Task: estimate the GGA-PBE result for the (010) surface of TiNiGe (Pnma) (5.6 Å film).
Answer: work function Φ 4.3 eV

Q: What does r²SCAN+D3(BJ) give for a sheet of SnSTe (P3m1) (3 layers) (remark: doubtful)?
A: The work function Φ is 4.9 eV.

Q: What does GGA-PBE give for face-centered cubic Cu(001) surface (7.3 Å film)?
A: The work function Φ is 4.5 eV.
Experiment gives it a work function of 4.59 eV (fcc, single crystal, (001) face).

Task: estimate the GGA-PBE result for MoGeSi(001) surface (Cmcm) (7.0 Å film).
Answer: work function Φ 4.2 eV

Q: What does r²SCAN give for Ti2Cu(100) surface (I4/mmm) (4.3 Å film)?
A: The work function Φ is 3.7 eV.

Task: estimate the GGA-PBEsol result for Ti3CuAl2(001) surface (P2/m) (13.6 Å film).
Answer: work function Φ 4.2 eV

Task: estimate the r²SCAN result for P at the S position (next to 1 Nb and 2 W) in a sheet of NbWS4 (12.5% P) (remark: doubtful).
Answer: work function Φ 6.0 eV

Task: estimate the GGA-PBEsol result for the (100) surface of Co3Pd (Imm2) (7.7 Å film).
Answer: work function Φ 4.5 eV

Task: estimate the GGA-PBE result for B1 InN(001) surface (4.6 Å film).
Answer: work function Φ 4.2 eV

Q: What does GGA-PBE give for θ-TaN(11-20) surface (P-6m2) (4.4 Å film)?
A: The work function Φ is 4.2 eV.
In experiments on TaN (phase not stated), the work function is 4.3 eV (film, approximate, gate metal).

Q: What does GGA-PBE give for ordered Hf0.5Ti0.5Si(100) surface (Pmn2_1) (7.4 Å film)?
A: The work function Φ is 3.8 eV.

Task: estimate the GGA-PBE result for the (11-20) surface of Pb2TeS (R-3m) (6.5 Å film).
Answer: work function Φ 4.3 eV

Task: estimate the GGA-PBEsol result for Zr4AgCu(100) surface (C2/m) (22.7 Å film).
Answer: work function Φ 3.9 eV

Task: estimate the GGA-PBEsol result for the (010) surface of CoNiGeSi (Pmn21) (5.3 Å film).
Answer: work function Φ 4.8 eV

Q: What does GGA-PBE give for L10 FePt(101) surface (17.5 Å film)?
A: The work function Φ is 4.9 eV.

Task: estimate the GGA-PBEsol result for the (0001) surface of C40 NbSi2 (P6222) (10.9 Å film).
Answer: work function Φ 4.1 eV
As measured, NbSi2 (P6222) has a work function of 4.34 eV.

Q: What does r²SCAN give for CoFe(11-20) surface (P-6m2) (6.1 Å film) (remark: doubtful)?
A: The work function Φ is 4.4 eV.

Task: estimate the rev-vdW-DF2 result for CoNiSi4(11-20) surface (R-3m) (7.5 Å film).
Answer: work function Φ 5.1 eV

Task: estimate the GGA-PBE result for InGaAl2Sb4(11-20) surface (R3m) (6.6 Å film) (remark: doubtful).
Answer: work function Φ 4.7 eV

Task: estimate the r²SCAN result for the (11-20) surface of Ti2CS (P63/mmc) (4.7 Å film).
Answer: work function Φ 3.9 eV

Q: What does LDA give for a (100) thin film of W3Ge2Si4 (about 12 Å thick ({112} on the underlying tetragonal axes), with V for the outermost Si)?
A: The work function Φ is 4.1 eV.

Task: estimate the GGA-PBEsol result for tetragonal rutile VO2(001) surface (4.3 Å film).
Answer: work function Φ 5.0 eV
Experiment gives VO2 (P21/c) a work function of 4.81 eV.

Q: What does GGA-PBE give for the (0001) surface of Ti (P6/mmm) (9.3 Å film)?
A: The work function Φ is 3.4 eV.
Experiment gives Ti (P63/mmc) a work function of 4.45 eV ((0001) face).

Task: estimate the GGA-PBEsol result for BeCo2Si(110) surface (Fm-3m) (5.6 Å film).
Answer: work function Φ 5.1 eV